DFT results

compound, symmetry, system, theory, remark, result, experiment
HfAu4, I4/m, +0.5% [001] uniaxial strain, PET-OMat-S (machine-learned potential), -, "elastic strain energy 0.066 meV/atom; uniaxial stress (+ tensile, − compressive) 0.235 GPa", -
ordered MoS0.5Se0.5Te, R3m, -2.4% isotropic strain within the (0001) plane, DFT-LDA, -, elastic strain energy 16.60 meV/atom; ⟨σ_∥⟩ (tension positive) -5.434 GPa, -
zircon-type ZrSiO4, -, +2% isotropic strain within the (110) plane, DFT (PBEsol), without LO-TO splitting, highest phonon wavenumber at q = 0 (without LO–TO splitting) 970 cm^-1, "unstrained ZrSiO4 (zircon, tetragonal, I41/amd): highest zone-centre phonon = 1008 cm⁻¹ (Raman spectroscopy)"
LiCa2NS, P4/mmm, -, PET-OMat-S (machine-learned potential), -, "elastic tensor component C44 36.48 GPa; Poisson's ratio (Voigt–Reuss–Hill average) 0.174; polycrystalline longitudinal sound velocity 7.326 km s⁻¹; speed of sound (shear waves, polycrystal) 4.601 km s⁻¹; elastic Debye temperature θ_D 578.0 K", -
CaBi2O6, P-31m, -, DFT (PBEsol), -, "elastic tensor component C33 85.51 GPa; elastic tensor component C44 38.89 GPa; Poisson's ratio (Voigt–Reuss–Hill average) 0.297; polycrystalline longitudinal sound velocity 4.494 km s⁻¹; speed of sound (shear waves, polycrystal) 2.413 km s⁻¹; elastic Debye temperature θ_D 327.4 K", -
Li2O, Fm-3m, -, DD-RSH-CAM, -, calculated electronic band gap 8.9 eV, optical gap = 6.6 eV (optical absorption)
Cs3K2AgSb2, R-3m, -3% biaxial strain in the (0001) plane, HSE06 hybrid DFT, -, calculated electronic band gap 1.7 eV, -
Bi2S3 (bismuth(III) sulfide), P21/c, -, BEEF-vdW, -, volume per atom 28 Å³ per atom, Bi2S3 (Pnma): volume = 25.36 Å³/atom (diffraction)
ordered Mg0.25Zn0.75Te, P3m1, -, DFT-LDA, -, calculated electronic band gap 1.4 eV, "Mg0.25Zn0.75Te (alloy, F-43m): band gap = 2.4 eV (UV-vis-NIR transmittance)"
stannite copper cadmium tin selenide, -, +4.5% [001] uniaxial strain, r2SCAN meta-GGA, -, average lateral strain -1.693 %, -
Sc3Ru2Ga, P4/mmm, -, PET-OMat-S (machine-learned potential), -, volume per atom 17 Å³ per atom, -
ordered In0.375Ga0.625P0.25As0.75, R3m, -0.8% isotropic strain within the (0001) plane, MACE-MPA-0+D3(BJ) (machine-learned potential), -, volume per atom 24 Å³ per atom, -
Ba4SSe3, R-3m, -, SevenNet-l3i5 (machine-learned potential), -, K_0 35 GPa, -
Sr2ScSbO6, I4/m, -, DFT (PBEsol), without LO-TO splitting, highest phonon wavenumber at q = 0 (without LO–TO splitting) 766 cm^-1, -
Ta2W2Mo, I4mm, -, MACE-MPA-0 (machine-learned potential), -, lowest zone-centre optic mode frequency (negative when imaginary) 91.48 cm^-1, -
AgMnInTe3, P1, "biaxially strained by +3% in the (100) plane, cell otherwise fixed", WC, -, maximum site-projected spin moment 4.244 μ_B, -
BeZn4Se2Te3, Cm, 2 GPa, evGW0@r2SCAN, -, calculated direct band gap 2.752 eV, -
Sc2HfN, Immm, -, DFT (PBEsol), without LO-TO splitting, highest phonon wavenumber at q = 0 (without LO–TO splitting) 513 cm^-1, -
Ga3AlN2P2, Cm, +0.75% uniaxial strain along [010], DFT (PBEsol), without LO-TO splitting, highest phonon wavenumber at q = 0 (without LO–TO splitting) 561 cm^-1, -
Na4BaP2, R-3m, -, r2SCAN+SOC, -, electron effective mass 0.18 mₑ, -
D022 tantalum trialuminide, -, "biaxially strained by -1.5% in the (100) plane, cell otherwise fixed", EAM (force field), -, lowest zone-centre optic mode frequency (negative when imaginary) 116.8 cm^-1, -
LaCuSnS3, Ama2, -, DFT (PBEsol), without LO-TO splitting, highest phonon wavenumber at q = 0 (without LO–TO splitting) 289 cm^-1, -
B19 TiAu, -, -3% isotropic strain within the (100) plane, DFT-LDA, -, magnetic moment 0.0 μB per atom, -
In2NP, P3m1, -, PET-OMat-S (machine-learned potential), -, lowest zone-centre optic mode frequency (negative when imaginary) 29.32 cm^-1, -
ScNiZn4, P-6m2, -, DFT-LDA, -, DOS near E_F (about ±0.2 eV) 0.492 states/eV per atom, -
BaYCuSe3, Cmcm, "-3% biaxial strain in the (001) plane, other dimensions held", r2SCAN meta-GGA, -, nearest-neighbor distance averaged over all atoms 2.630 Å; shortest center-to-vertex distance in the Se coordination polyhedron 2.447 Å; longest Se–neighbour distance in the first coordination sphere 2.810 Å, -
AlP, P42/mnm, +3% uniaxial strain along [001], r2SCAN meta-GGA, -, "elastic strain energy 7.949 meV/atom; uniaxial stress (+ tensile, − compressive) 3.943 GPa", -
IrZn2Ge, P63/mmc, -, HSE06 hybrid DFT, -, lowest zone-centre optic mode frequency (negative when imaginary) 64.85 cm^-1, -
WTi2C3, Amm2, -, DFT-LDA, doubtful: it includes the strain energy of another functional's geometry, ΔH_f -0.1 eV/atom, -
Au3Hg2In3Te8, P-4, lattice parameters set to Ag3Hg2In3Te8 values, SevenNet-l3i5 (machine-learned potential), -, lowest zone-centre optic mode frequency (negative when imaginary) 15.66 cm^-1, -
Sc4PdNi2Cu, R-3m, [0001]–[1-100] shear strain: +4.5%, r2SCAN meta-GGA, -, lowest zone-centre optic mode frequency (negative when imaginary) 68.20 cm^-1, -
W6SiAs, Pm-3, -, BLYP, -, DOS near E_F (about ±0.2 eV) 0.580 states/eV per atom, -